Simulation summary

formula & symmetry & case & experimental value & theory & remark & result \\
\hline
AlGaO$_{3}$ (0001) surface & R$\bar{3}$ & film 17.7 angstroms in thickness & - & LDA & - & electron affinity 3.3 eV \\
YTaO4 & I-4m2 & (100) surface, 4.0 Å film & - & GGA-PBEsol & - & electron affinity 2.7 eV \\
GeO$_{4}$Sn (010) surface & Cmmm & film 9.8 angstroms in thickness & - & HSE06@PBE & - & computed smallest direct gap 2.500 eV \\
CaAl2C2 & P2/m & (110) surface, 5.0 Å film & - & GGA-PBE & - & ionization potential 3.2 eV \\
GaInS$_{3}$ (11$\bar{2}$0) surface & R3c & film 12.7 angstroms in thickness & - & MACE-MPA-0+D3(BJ) (machine-learned potential) & - & surface energy 0.4 J/m² \\
MoS$_{2}$Se$_{2}$Ti & P3m1 & - & - & PBE+D3(BJ) & - & density of states within about 0.4 eV of the Fermi level 0.243 states/eV per atom \\
AuSe & - & (010) thin film, ~8 Å thick & - & GGA-PBEsol & - & density of states within about 0.2 eV of the Fermi level 0.283 states/eV per atom \\
MoS$_{2}$Se$_{2}$Ta & P3m1 & - & - & MS2 & doubtful & density of states within about 0.4 eV of the Fermi level 0.348 states/eV per atom \\
Ta4Co2N & Fd-3m & Mn substituting for Co, 1 in 8 & - & GGA-PBE & - & lattice constant a 11.60 Å; mean distance from the doped site to its 12 nearest neighbours 2.754 Å; change in volume per atom 0.064 % \\
ScInN2 & C2/m & (010) surface, 4.8 Å film & - & PET-OMat-S (machine-learned potential) & - & surface energy 2.1 J/m² \\
Mg$_{4}$S$_{2}$SeTe (11$\bar{2}$0) surface & P3m1 & film 4.2 angstroms in thickness & - & GGA-PBE & - & electron affinity 3.0 eV \\
GeSi$_{4}$ & Cm & substitutional Al impurity at the Si site (Al$_{\mathrm{Si}}$) (site 6 of 8), on 1 of 24 sublattice sites & - & r²SCAN & - & substitution energy 0.8 eV \\
Ge$_{4}$ScTa (110) surface & F222 & film 6.7 angstroms in thickness & - & GGA-PBE & - & mean distance to the nearest neighbour 2.594 Å; distance between the film's outermost nuclei 6.293 Å; shortest distance between two atoms 2.545 Å \\
GeO$_{4}$Si & Cmmm & substitutional Cl impurity at the O site (Cl$_{\mathrm{O}}$) (next to 1 Ge and 2 Si), on 1 of 16 sublattice sites & - & PBE+D3(BJ) & doubtful & net spin moment of the cell 0.445 μB; largest spin moment on one atom 0.151 μB \\
Fe & Fm$\bar{3}$m & - & Fe (Fm-3m): a = 3.577 Å (nanostructure); Fe (α, Im-3m): density = 7.87 g/cm³ & GGA-PBEsol & doubtful & lattice constant a 3.402 Å; density 9.417 g/cm³; mean distance to the nearest neighbour 2.406 Å; mean distance from Fe to its 12 nearest neighbours 2.406 Å \\
wurtzite AsGa & - & neutral vacancy on the Ga sublattice (V$_{\mathrm{Ga}}$), As-rich environment, 36 atoms per supercell & - & MACE-MPA-0 (machine-learned potential) & - & defect formation energy 1.7 eV \\
Ge$_{2}$SSe$_{3}$ & C2 & substitutional Br impurity at the Se site (Br$_{\mathrm{Se}}$) (site 1 of 2), 1-in-18 doping, with +2% equibiaxial strain parallel to (100), a {001} plane of the underlying tetragonal lattice & - & RPBE & - & net spin moment of the cell 0.999 μB; largest spin moment on one atom 0.155 μB \\
CdCl$_{8}$PbSn$_{2}$ & - & two-dimensional structure & - & GGA-PBE & - & energy of mixing from PbSnCl4 and CdSnCl4 as such sheets 1.527 meV/atom \\
AsNb (100) surface & I4$_{1}$md & film 8.6 angstroms in thickness & - & GGA-PBEsol & - & mean distance to the nearest neighbour 2.555 Å; distance between the film's outermost nuclei 6.953 Å; shortest distance between two atoms 2.441 Å \\
AgW$_{4}$ (010) surface & Fmmm & film 8.9 angstroms in thickness & - & GGA-PBE & - & work function 4.6 eV \\
CuGaS$_{2}$ & R$\bar{3}$m & neutral vacancy on the Ga sublattice (V$_{\mathrm{Ga}}$), 28-atom host supercell & - & LDA & - & density of states within about 0.4 eV of the Fermi level 0.433 states/eV per atom \\
SnSi2 & Imm2 & (010) surface, 6.1 Å film, hydrogen-capped & - & HSE06@PBE & - & ionization potential 5.1 eV \\
Ge$_{2}$O$_{8}$SiSn & P2 & neutral Si-on-Ge antisite (Si$_{\mathrm{Ge}}$) (site 1 of 2), 24-atom host supercell & - & GGA-PBEsol & - & mean outward shift of the defect site's first shell of neighbours -0.074 Å; largest shift of a host atom 0.091 Å \\
GeN$_{8}$Si$_{5}$ & Pm & substitutional C impurity at the N site (C$_{\mathrm{N}}$) (site 5 of 8), dopant: C, 6.25% & - & r²SCAN & - & net spin moment of the cell 0.999 μB; largest spin moment on one atom 0.386 μB \\